DFT results

Calculations on the (010) Cs2AuCuO2 surface [C2/m] (d_slab = 11.6 Å) with GGA-PBEsol yield an ionization energy of 2.38 eV.

With DFT-LDA, we obtain for the (010) TaNb2CN2 surface [Immm] (d_slab = 8.8 Å) a surface energy of 1.64 J/m².

Calculations on Bi substituting for Se (site 1 of 2) in Pt2SSe2Te [Pm] (12.5% Bi-doped) with PBE+D3(BJ) yield a density of states within about 0.4 eV of the Fermi level of 0.279 states/eV per atom.

Calculations on Se substituting for S in NaLi2PS4 [I-4] (1 out of 16) with WC yield a calculated widest gap near the Fermi level of 2.238 eV and a calculated gap between filled and empty levels of 2.238 eV.

With rSCAN, we obtain for Cu2WS2Se2 [Fmm2] (remark: doubtful: it includes the strain energy of another functional's geometry) a formation energy of -0.47 eV per atom.

Calculations on omega-phase Ti with EAM (force field) yield a volume of 17.5 Å³ per atom. Experiment gives Ti (P63/mmc) a volume of 17.66 Å³/atom (diffraction).

Calculations on Al7P3Sb3As [P1] with HSE06@PBE yield a calculated band gap of 1.80 eV.

Calculations on the (100) Ni2GaAs surface [Pmn2_1] (d_slab = 5.2 Å) with PET-OMat-S (machine-learned potential) yield a surface energy of 1.22 J/m².

With DFT-LDA, we obtain for a two-dimensional crystal of HfZrS2Se2 [P2/m] (1 ML) an ionization energy of 5.96 eV.

With GGA-PBEsol, we obtain for Hf2ZrTiNb2N6 [C2] a formation energy of -1.72 eV per atom.

Calculations on a two-dimensional crystal of B6C3SeS2 with DFT-LDA yield a hole mass (harmonic mean over directions) of 0.387 m_e.

With PW91, we obtain for the (0001) beta-Si3N4 surface (d_slab = 4.4 Å) an electron affinity of 4.58 eV. Measurements on Si3N4 (amorphous) find an electron affinity of 2.1 eV.

Calculations on Sn2SiGeO8 [Imm2] with rigid-ion Morse (force field) (remark: doubtful: the cell and its end members may not have kept one structure) yield an energy of mixing from SnGeO4 and SnSiO4 in the I41md structure of 3.273 meV/atom.

With GGA-PBEsol, we obtain for neutral N on the Al site (next to 4 P) in Ga3Al2NP4 [Cm] (30-atom host supercell) a mean outward shift of the defect site's first shell of neighbours of -0.257 Å and a largest shift of a host atom of 0.365 Å.

With SevenNet-0 (machine-learned potential), we obtain for SrCaGaTaO6 [I-4] a volume of 12.3 Å³ per atom.

Calculations on the (110) rock-salt MgO surface (d_slab = 10.5 Å) with GGA-PBE yield an ionization energy of 4.65 eV. As measured, MgO (Fm-3m) has an ionisation energy of 6.7 eV (MIES).

With GGA-PBEsol, we obtain for the (11-20) surface of ilmenite-type ZnGeO3 [R-3] (5.0 Å film) a surface energy of 1.13 J/m².

With SevenNet-0 (machine-learned potential), we obtain for the neutral Ti vacancy (site 3 of 4) in TiSiC2 [P3m1] (48-atom supercell, elemental reference states) a formation energy of 7.27 eV.

Calculations on hcp Mg with GGA-PBE yield a volume of 22.9 Å³ per atom. When it is measured, the volume is 23.24 Å³/atom (diffraction).

With GGA-PBE, we obtain for a neutral interstitial O atom in Cu3Au-type MnZn3 (32-atom host supercell) (remark: not the ground state) a largest shift of a host atom of 0.240 Å.

With PBE+D3(BJ), we obtain for the neutral Ti vacancy (next to 6 S) in Ti2Sn2S7Se [P3m1] (36-atom supercell, elemental reference states) a formation energy of 5.35 eV.

Calculations on Si substituting for As (next to 4 In) in In5AlP4As2 [P3m1] (1 in 8) with PET-OMat-S (machine-learned potential) yield a substitution energy of 1.36 eV.

Calculations on Nb2CO [P-62m] with DFT-LDA yield a formation energy of -1.35 eV per atom.

With r²SCAN, we obtain for F substituting for O (next to 2 Ru and 1 W) in WRuO4 [P-42_1m] (1 out of 16) a density of states within about 0.4 eV of the Fermi level of 0.241 states/eV per atom.

With GGA-PBE, we obtain for the (001) β-TaNO surface (d_slab = 10.3 Å) an electron affinity of 5.06 eV.

With DFT-LDA, we obtain for a two-dimensional crystal of ordered Cd0.5Zn0.5Cl2 an electron affinity of 4.30 eV.

With r²SCAN, we obtain for the (110) zinc-blende TaC surface (d_slab = 6.8 Å) a mean distance to the nearest neighbour of 2.025 Å, a distance between the film's outermost nuclei of 5.151 Å and a shortest distance between two atoms of 2.003 Å.

With GGA-PBE, we obtain for Ga2Al2P3N [Fmm2] a mean distance from N to its 4 nearest neighbours of 1.996 Å.

With r²SCAN, we obtain for P substituting for Se (next to 3 Cd and 1 Mn) in CdMnSe2 [Cm] (1 out of 16) a calculated widest gap near the Fermi level of 1.144 eV and a calculated gap between filled and empty levels of 0.037 eV.

Calculations on the (10-10) surface of wurtzite ZnS [P63mc] (9.8 Å film) with GGA-PBEsol yield a surface energy of 0.47 J/m².

With PET-OMAD-S+D3(BJ) (machine-learned potential), we obtain for a two-dimensional crystal of ordered Hf0.8Zr0.2Se2 [C2/m] (1 ML) a cleavage energy of 0.72 J/m².

With r²SCAN, we obtain for the (010) Cd2ZnSeTe2 surface [Imm2] (d_slab = 10.9 Å) an ionization energy of 5.45 eV.